Computed values

Within GGA-PBEsol, Re3Si4 (I4/mmm, #139) (at 16 GPa) (remark: without LO-TO splitting) is found to have a highest phonon wavenumber at q = 0 (without LO–TO splitting) of 469 cm-1.
Within GGA-PBEsol, Mg2Zn4S3Te3 (P3m1) (remark: without LO-TO splitting) is found to have a highest phonon wavenumber at q = 0 (without LO–TO splitting) of 379 cm-1.
RbBa2TaO5 (Immm, #71) (on the lattice of RbSr2TaO5) was studied in GGA-PBEsol (remark: without LO-TO splitting), where its highest phonon wavenumber at q = 0 (without LO–TO splitting) equals 764 cm-1.
Within GGA-PBEsol, WVPd4 (P4/mmm, #123) (remark: without LO-TO splitting) is found to have a highest phonon wavenumber at q = 0 (without LO–TO splitting) of 284 cm-1.
Within r²SCAN, GePb5C2 (Pmm2) (remark: without LO-TO splitting) is found to have a highest phonon wavenumber at q = 0 (without LO–TO splitting) of 537 cm-1.
AlZn3GaSe6 (R3m, #160) (on the lattice of ScZn3GaSe6) was studied in PET-OMAD-S+D3(BJ) (machine-learned potential) (remark: without LO-TO splitting), where its highest phonon wavenumber at q = 0 (without LO–TO splitting) equals 351 cm-1.
Within GGA-PBEsol, Pd5Sn7 (I4mm, #107) (-1.5% uniaxial strain along [100]) (remark: without LO-TO splitting) is found to have a highest phonon wavenumber at q = 0 (without LO–TO splitting) of 203 cm-1.
BiSc2AlN4 (Pmmm) was studied in SevenNet-0 (machine-learned potential) (remark: without LO-TO splitting), where its highest phonon wavenumber at q = 0 (without LO–TO splitting) equals 660 cm-1.
In the lab, TaAs (I41md) shows a highest zone-centre phonon of 261 cm⁻¹ (at room temperature, by polarised Raman scattering, on a single crystal). TaAs (I4_1md, #109) (at 8 GPa) was studied in PET-OMAD-S (machine-learned potential) (remark: without LO-TO splitting), where its highest phonon wavenumber at q = 0 (without LO–TO splitting) equals 286 cm-1.
Within r²SCAN, Ag2CdSnSe4 (I-42m, #121) (remark: without LO-TO splitting) is found to have a highest phonon wavenumber at q = 0 (without LO–TO splitting) of 227 cm-1.
AlB3P3As (Pm) was studied in PET-OMAD-S (machine-learned potential) (remark: without LO-TO splitting), where its highest phonon wavenumber at q = 0 (without LO–TO splitting) equals 766 cm-1.
Within PET-OMat-S (machine-learned potential), PdPtAuCu2 (Cm, #8) (remark: without LO-TO splitting) is found to have a highest phonon wavenumber at q = 0 (without LO–TO splitting) of 196 cm-1.